DFT results

Crystal & Space group & Case & Functional & Remark & Result & lab value \\
\hline
Ti$_4$CoSe$_8$ (titanium cobalt selenide) & C2/m, No. 12 & - & DFT (PBEsol) & - & density of states within about 0.4 eV of the Fermi level 0.523 states/eV per atom; spin polarisation near the Fermi level -6.06 %; largest spin moment on one atom 0.797 μB & - \\
MoO$_3$ (molybdenum oxide) & Cmcm, No. 63 & - & rev-vdW-DF2 & - & volume 12.7 Å³ per atom & MoO3 (Pnma): volume = 12.69 Å³/atom (diffraction) \\
intermetallic NdNiAl$_2$ & Cmcm, No. 63 & +1% uniaxial strain along [001] & DFT (PBEsol) & - & lattice constant a 4.049 Å; lattice constant b 10.37 Å; lattice constant c 6.980 Å; density 5.822 g/cm³; mean distance to the nearest neighbour 2.525 Å; shortest distance from Al to its first shell of neighbours 2.442 Å & - \\
ordered HfSe$_{1.75}$Te$_{0.25}$ & P3m1, No. 156 & -4.5% biaxial strain in the (0001) plane & TASK & - & density of states within about 0.4 eV of the Fermi level 0.131 states/eV per atom & - \\
MgCd2WN4 & I-42m & - & DFT (PBEsol) & - & volume 14.4 Å³ per atom & - \\
KLiPb$_2$S$_3$ (potassium lithium lead sulfide) & Cm, No. 8 & - & r2SCAN meta-GGA & - & hole mass (harmonic mean over directions) 1.621 m_e; shear modulus (Hill average) 6.13 GPa; Young's modulus (Hill average) 14.74 GPa; Poisson's ratio (Hill average) 0.202; longitudinal speed of sound in a polycrystal 1.931 km/s & - \\
Mg$_4$Sb$_2$N & I4/mmm, No. 139 & - & PET-OMat-S (machine-learned potential) & - & elastic constant C44 27.46 GPa; Poisson's ratio (Hill average) 0.296; longitudinal speed of sound in a polycrystal 4.982 km/s; transverse speed of sound in a polycrystal 2.682 km/s; elastic Debye temperature 329.6 K & - \\
La$_2$PdPtGe$_2$N$_2$ & P$\bar{4}$m2, No. 115 & +1.6% uniaxial strain along [110], other dimensions held & r2SCAN meta-GGA & - & density of states within about 0.2 eV of the Fermi level 0.400 states/eV per atom; energy relative to the unstrained cell 2.021 meV/atom; uniaxial stress, positive in tension 2.365 GPa & - \\
HfTiP (hafnium titanium phosphide) & P$\bar{6}$2m, No. 189 & - & DFT (PBEsol) & - & density of states within about 0.2 eV of the Fermi level 0.865 states/eV per atom & - \\
tetragonal Pb2Cu2Dy & #139 & - & DFT (PBEsol) & - & density 10.64 g/cm³; mean distance to the nearest neighbour 2.769 Å; lattice constant a 4.362 Å; lattice constant c 11.54 Å; mean distance from the Pb site to its 5 nearest neighbours 2.669 Å & - \\
Pr$_2$SeH$_4$ & R$\bar{3}$m, No. 166 & - & r2SCAN meta-GGA & - & net magnetic moment 0.57 μB per atom & - \\
hcp Rb & P6$_3$/mmc, No. 194 & - & DFT (PBEsol) & - & density of states within about 0.2 eV of the Fermi level 0.887 states/eV per atom; mean Fermi velocity 6.691 10⁵ m/s; shear modulus (Hill average) 0.70 GPa; Young's modulus (Hill average) 1.95 GPa; energy relative to the bcc structure 3.49 meV/atom; Poisson's ratio (Hill average) 0.389 & Rb (bcc, Im-3m): shear modulus = 0.91 GPa, Young's modulus = 2.35 GPa, Poisson's ratio = 0.292 \\
C$_{22}$H$_{18}$O$_2$ & P$\bar{1}$, No. 2 & at 0.5 GPa & SG4 & doubtful & hole mass (harmonic mean over directions) 3.886 m_e & - \\
AlNbO$_4$ (aluminum niobium oxide) & P2$_1$2$_1$2, No. 18 & - & evGW0@r2SCAN & - & theoretical band gap 4.13 eV & - \\
InNiSb (indium nickel antimonide) & F$\bar{4}$3m, No. 216 & - & DFT-LDA & without LO-TO splitting & highest zone-center phonon frequency 163 cm⁻¹ & - \\
SrAgTeI & P4/nmm & - & PBEsol+D3(BJ) & without LO-TO splitting & highest zone-center phonon frequency 147 cm⁻¹ & - \\